DFT results

With SevenNet-0 (machine-learned potential), we obtain for CrB3 in R-3m, No. 166 (using the ReB3 cell parameters) (remark: doubtful: it relaxed to a cell whose proportions differ from the given one's by over 8%; without LO-TO splitting) a highest phonon wavenumber at q = 0 (without LO–TO splitting) of 952 1/cm.
With PBEsol, we obtain for NbLiO2 in P63/mmc, No. 194 a formation energy from the elements of -2.5 eV atom⁻¹.
Calculations on CoIrMnGe in F-43m, No. 216 (pressure: 9 GPa) with WC yield an electronic density of states near the Fermi level (within about 0.2 eV) of 0.265 states/eV per atom, an average Fermi velocity of 5.733 10⁵ m/s, a spin polarization around the Fermi energy of 97.03 % and a highest spin magnetic moment among all atomic sites of 3.223 Bohr magnetons.
Calculations on Sc2Hf2O5Se2 in I4/mmm with MACE-MPA-0 (machine-learned potential) yield a G_VRH of 49.00 GPa, a polycrystalline Young's modulus (Hill) of 130.8 GPa, a single-crystal elastic constant C11 of 215.8 GPa, a single-crystal elastic constant C12 of 71.65 GPa, a single-crystal elastic constant C13 of 103.1 GPa and a single-crystal elastic constant C33 of 202.2 GPa.
With PBEsol, we obtain for Li3PS4 in I-43m, No. 217 a lowest optical-branch frequency at the BZ center (negative for an imaginary mode) of 48.52 1/cm, an average ε_∞ of 5.510, a mean long-wavelength refractive index of 2.347 and a Δn (n_e − n_o) of 0.000.
With PET-OMat-S (machine-learned potential), we obtain for Ca4N2ClI in P-6m2, No. 187 (-3% [11-20] uniaxial strain) (remark: without LO-TO splitting) a highest phonon wavenumber at q = 0 (without LO–TO splitting) of 484 1/cm.
With PBEsol, we obtain for Pb8SSe6Te in Cmmm, No. 65 a bulk elastic modulus of 53 GPa.
Measurements on unstrained CdP2 (P43212) find a highest zone-centre phonon of 465.7 cm⁻¹ (single crystal, infrared reflectance). Calculations on orthorhombic CdP2 ((001) in-plane biaxial strain of -1.2%) with r2SCAN (remark: without LO-TO splitting) yield a highest phonon wavenumber at q = 0 (without LO–TO splitting) of 468 1/cm.
Calculations on Mg3ZnS4 in R-3m with PBEsol yield a D_calc of 3.258 g cm⁻³, an average nearest-neighbor distance of 2.561 angstrom, a unit cell dimension a of 3.637 angstrom, a length of lattice vector c of 35.58 angstrom and a ⟨d⟩ from the S site to its 6 NNs of 2.570 angstrom.
Calculations on CdNa2STe in P3m1, No. 156 (strained +3.38% in shear between [1-100] and [0001]) with SOGGA yield a strain energy E_s of 1.473 meV per atom and a shear component of the stress tensor of 0.551 GPa.
Calculations on GaTaO4 in Cmmm with r2SCAN yield an electron band mass of 0.66 mₑ.
In experiments on InN (F-43m), the highest zone-centre phonon is 457 cm⁻¹ (film, Raman scattering). Calculations on rock salt InN ((110) in-plane biaxial strain of -2.4%) with PBEsol (remark: without LO-TO splitting) yield a highest phonon wavenumber at q = 0 (without LO–TO splitting) of 358 1/cm.
With PBEsol, we obtain for TiZrHf2N4 in Pmmm, No. 47 a cell volume per atom of 11 Å3/atom.
With SOGGA, we obtain for Bi2Mg4AsPO12 in Amm2, No. 38 (pressure: 1.5 GPa) a theoretical minimum direct band gap of 3.540 eV.
With HSEsol+SOC, we obtain for AlRh3 in Pm-3m, No. 221 (using the Rh3Ga cell parameters) an electronic density of states near the Fermi level (within about 0.2 eV) of 0.544 states/eV per atom and an average Fermi velocity of 4.826 10⁵ m/s.
With HSE06, we obtain for TaNb5 in Cmmm a formation energy from the elements of 0.0 eV atom⁻¹.
With N12, we obtain for HfPb in Cmcm a lowest optical-branch frequency at the BZ center (negative for an imaginary mode) of 13.43 1/cm.
With TPSS, we obtain for Al4N3P in Pm (+3% biaxial strain in the (001) plane) a cell volume per atom of 13 Å3/atom.
Calculations on Gd3Ag2Al in P4/mmm with PBEsol yield a net magnetic moment μ of 3.6 μB/atom.
Calculations on Ga2CaS3Se in P1, No. 1 with r2SCAN+rVV10 yield a directionally averaged hole effective mass (harmonic mean) of 1.227 mₑ.
Calculations on NiIrW2 in Pmm2, No. 25 with MACE-MPA-0 (machine-learned potential) yield a G_VRH of 117.8 GPa, a polycrystalline Young's modulus (Hill) of 313.7 GPa, a Hill-averaged Poisson ratio of 0.331, a v_L (polycrystal) of 5.090 km/s, a polycrystalline transverse sound velocity of 2.558 km/s and a Debye temperature from elastic wave velocities of 352.2 K.
With PBEsol, we obtain for CsNaZn2P2 in P-3m1 a directionally averaged hole effective mass (harmonic mean) of 0.198 mₑ, a G_VRH of 28.29 GPa, a polycrystalline Young's modulus (Hill) of 69.19 GPa, a single-crystal elastic constant C11 of 124.4 GPa and a single-crystal elastic constant C12 of 35.90 GPa.
With LDA, we obtain for GaIn3TeSeS2 in Pm, No. 6 (remark: doubtful: it relaxed to a cell whose proportions differ from the given one's by over 8%) a directionally averaged hole effective mass (harmonic mean) of 0.456 mₑ and a mixing enthalpy with respect to Pm In3GaTeS3 and Pm In3GaTeSe3 of -4.630 meV per atom.
With PET-OMat-S (machine-learned potential), we obtain for Al6ZrSc2 in P6/mmm, No. 191 a bulk elastic modulus of 91 GPa.